First-principles data

compound; symmetry; system; functional; result
BaMgSiO₄; #173; -; r2SCAN; average volume per atom 15.1 Å³/atom
Tl2PtI4; P21/c; -; r²SCAN+rVV10; formation energy from the elements -0.47 eV/atom
FeClF₂; #9; -; r²SCAN+U; average volume per atom 15.4 Å³/atom
CaBiO₂Br; #11; -; r²SCAN+rVV10; formation energy from the elements -2.14 eV/atom
GeAs₂O₄F₂; #15; -; PBE; formation energy from the elements -1.62 eV/atom
BeWN₂; #58; -; r²SCANh; "calculated smallest direct band-gap energy Eg,dir 2.42 eV; calculated Eg (with SOC) 1.86 eV; crystallographic density Dx 10.37 g/cm^3; E_hull (compound itself excluded from the hull) 12 meV atom⁻¹"
Li₂ThTc₂O₇; #139; -; r2SCAN; average volume per atom 11.7 Å³/atom
BiUTaO₆; #7; -; r2SCAN; calculated band gap 0.98 eV
KAgMnCl₆; #82; -; r²SCAN+U; net magnetization 0.00 μB/atom
Na₃WCl₆; #14; -; r²SCAN+rVV10; formation energy from the elements -1.66 eV/atom
K₃FeO₂; #136; -; r2SCAN; "largest local moment 2.50 μ_B; μ0M 0.00 T; energy of the lowest non-ferromagnetic order relative to the ferromagnetic state -6 meV per magnetic atom"
UAu2Al2; P4/nmm; -; r2SCAN; formation energy from the elements -0.53 eV/atom
Tl₂HgSnSe₄; #121; temperature: 300, carriers: holes, doping: 19; r2SCAN; "second-best-axis μp at 300 K computed with AMSET 27 cm² V⁻¹ s⁻¹; fraction of hole scattering due to polar phonons in the pure crystal at 300 K 96 %; 1/τ_POP (holes, pure crystal, 300 K) 156.5 per ps; hole mobility at p = 10¹⁹ cm⁻³ and 300 K (AMSET) 51 cm² V⁻¹ s⁻¹; hole conductivity σp from AMSET (10¹⁹ holes/cm³, 300 K) 82 S/cm; deformation potential E_def of the valence band 4.3 eV"
FePd₃H; #221; -; r2SCAN; formation energy from the elements -0.13 eV/atom
Cu₂Fe₂TeS₃; #5; -; PBEsol; "crystallographic density Dx 5.26 g/cm^3; DOS(EF) 0.33 per eV per atom"
LiBePO₄; #82; -; r²SCAN0; average volume per atom 9.7 Å³/atom
BOBr; #176; -; r2SCAN; "crystallographic density Dx 2.69 g/cm^3; E_hull (compound itself excluded from the hull) 24 meV atom⁻¹; E_coh 5.10 eV/atom"
Ba3(CN2)2Te; P-3m1; -; r2SCAN; formation energy from the elements -1.13 eV/atom
H₃₀Si₁₄C₆O₂₅; #148; -; r²SCAN+rVV10; average volume per atom 15.0 Å³/atom
layered LiCoO₂; -; -; derived from a Pourbaix diagram (r²SCAN+U, with tabulated energies of ions and oxides); highest energy above the Pourbaix hull per Co atom at pH 14 for potentials from 0.6 to 1.5 V 0.32 eV
Pd₂PbSb; #187; -; LDA; "crystallographic density Dx 11.14 g/cm^3; DOS(EF) 0.49 per eV per atom"
Cs₃CoF₆; #2; -; r²SCAN+U; crystallographic density Dx 4.67 g/cm^3
Sr₂NbMoO₆; #87; -; HSE06; calculated smallest direct band-gap energy Eg,dir 1.58 eV
Pt₉B; #160; -; PBE; "crystallographic density Dx 19.78 g/cm^3; E_hull (compound itself excluded from the hull) 29 meV atom⁻¹; E_coh 5.66 eV/atom; DOS(EF) 1.47 per eV per atom"